hybrid DFT (HSE06) run on chalcopyrite cadmium silicon arsenide finished: calculated lowest direct bandgap = 1.43 eV, crystallographic density Dx = 5.03 g/cm3, energy relative to competing phases = -42 meV/atom; vs measured: band gap = 1.6 eV, density = 5.12 g/cm³ (chalcopyrite, 298 K, X-ray)
DFT (r2SCAN) run on Ti7Nb8C16Bi [P-1] finished: average volume per atom = 11.1 Å^3/atom
DFT (r2SCAN) run on Hf3ZrO8 [P-1] finished: elongation ratio of the Wulff shape = 1.076, Wulff shape flatness = 1.1, surface area fraction of the dominant form on the equilibrium crystal shape = 27 %, weighted surface energy γ̄ (Wulff shape) = 1.36 J/m2, E_f of a 5 nm nanoparticle = -3.682 eV per atom, ECS sphericity = 0.87
RPBE run on Sc2MgN(0001) [P6_3/mmc] finished: oxygen adsorption energy calculated with the RPBE functional = -3.247 eV
DFT (r2SCAN) run on Fe3NiAs8 [P2/m] (remark: the magnetic order is undecided) finished: maximum local magnetic moment = 1.57 Bohr magnetons, Js = 0.00 T, abs(P(EF)) = 49 %, energetic preference for ferromagnetism over the lowest-lying alternative ordering = -3 meV per magnetic atom
hybrid DFT (HSE06) run on Ag16Ge7O20(CO4) [P1] finished: calculated band gap Eg = 1.57 eV
DFT (r2SCAN) run on TiMo3B4 [Amm2] finished: crystallographic density Dx = 7.67 g/cm3, energy relative to competing phases = 5 meV/atom, cohesion energy = 6.48 eV per atom, DOS at the Fermi level = 0.45 per eV per atom
r2SCAN+rVV10 run on KCuHfTe3 [P2_1/m] finished: shear elastic modulus = 16 GPa, Young's modulus of elasticity = 41 GPa
the study of adsorption in HSE06+D4 (starting from r2SCAN+rVV10's structures) run on SrPd6Ga4(0001) [P-6m2], slab: large finished: O adsorption energy (HSE06+D4) = -0.63 eV, CO adsorption energy (HSE06+D4) = -1.44 eV, ΔΔE_ads(O − CO) with the D4-corrected HSE06 hybrid functional = 0.804 eV
DFT (r2SCAN) run on Sc2HfSe4 [Cmmm] finished: average volume per atom = 22.5 Å^3/atom
hybrid DFT (HSE06) run on Ga12Si36C36PN11 [Cm] finished: calculated fundamental gap including spin–orbit effects = 3.44 eV
DFT (r2SCAN) run on Zr5Hg4 [P6_3/mcm] finished: calculated band gap Eg = 0.00 eV
Boltzmann equation in r2SCAN+U, with Mg's mass set to 40.1 run on MgZn7Ni8O16 [R-3m], temperature: 300, mass of: Mg, mass: 40.1 (remark: without scattering by spins) finished: r2SCAN+U phonon thermal conductivity in the b direction at 300 K from the Boltzmann transport equation with one element's atomic mass changed = 10.69 W m-1 K-1, c-axis lattice thermal conductivity at 300 K from the Boltzmann transport equation in r2SCAN+U with the atomic mass of one element modified = 11.40 W m-1 K-1
DFT (r2SCAN) run on trigonal Na4Ti5O12 finished: crystallographic density Dx = 3.73 g/cm3, energy relative to competing phases = -14 meV/atom, cohesion energy = 5.93 eV per atom
hybrid DFT (HSE06) run on CdGaSbS [Pca2_1] finished: calculated band gap Eg = 1.40 eV
the study of a defect (r2SCAN, against HSE06's band edges) run on magnesium oxide [Fm-3m], interstitial Zn finished: defect formation energy at mid-gap under the most favorable growth conditions = 7.39 eV, midgap interstitial formation energy E_form relative to the elemental phase = 7.39 eV
DFT (r2SCAN) run on B20 iron germanide(210) finished: specific surface energy = 1.22 J/m2
DD-RSH-CAM with spin-orbit coupling run on Y2ZrO5 [P2_1/c] finished: calculated band gap Eg = 6.74 eV
DFT (r2SCAN) run on triple perovskite barium cobalt niobate finished: net spin moment = 0.00 μ_B/atom; vs measured: saturation moment per atom = 0.1 μB (powder, in a saturating field, 0.5 K, SQUID magnetometry)
DFT (r2SCAN) run on Ti2Ni3Zn [P6_3/mmc] finished: crystallographic density Dx = 7.30 g/cm3, energy relative to competing phases = 77 meV/atom, cohesion energy = 4.47 eV per atom, DOS at the Fermi level = 0.93 per eV per atom
derived from HSE06, and from the study of self-trapping (r2SCAN, with the carrier's self-interaction removed) run on LiMoSbO6 [Pna21] finished: calculated bandgap minus the depth of the self-trapped hole (STH) level = 1.70 eV
r2SCAN+rVV10 run on Tl2ZrSeS2(001) [P2_1/m] (remark: about 0.5 eV more on a face of like energy) finished: E_vac − E_CBM (semilocal DFT) = 3.47 eV, semi-local DFT ionization potential (IP) = 4.18 eV
r2SCAN+rVV10 run on Ba5GaI4 [I4/m] finished: bulk modulus = 23 GPa
HSE06+D3 run on Li2BaSnTe4 [I-42m] finished: net spin moment = 0.00 μ_B/atom
DFT (r2SCAN) run on Ti5S2 [C2/c] finished: ΔEf = -0.97 eV per atom
an optimally tuned hybrid (PBE-based, with a spin-orbit correction) run on Ga4SiO8 [C2/m] finished: calculated lowest direct band gap minus fundamental band gap from the optimally tuned hybrid = 0.02 eV
DFT (r2SCAN) run on Zn2Ni3SbO8 [R-3m] finished: calculated band gap Eg = 0.00 eV
r2SCAN, averaged at 300 K, over all directions run on boron monoselenide [R-3m] finished: average hole effective mass = 0.67 m0
hybrid DFT (HSE06) run on SrZr(BO3)2 [R-3] finished: average volume per atom = 12.3 Å^3/atom
DFT (r2SCAN) run on Sr4Zr3TiO12 [P2_1] finished: EST (electron) = 0.60 eV, self-trapped electron level depth = 1.54 eV, electron self-trapping energy at a metal or metalloid site = 0.60 eV
r2SCAN+rVV10 run on Cu2CdSnTe2S2 [Fmm2] finished: shear elastic modulus = 21 GPa, Young's modulus of elasticity = 57 GPa
DFT (r2SCAN) run on Cs2ZnZrSe4 [Fddd] finished: lowest antisite pair formation energy = 1.22 eV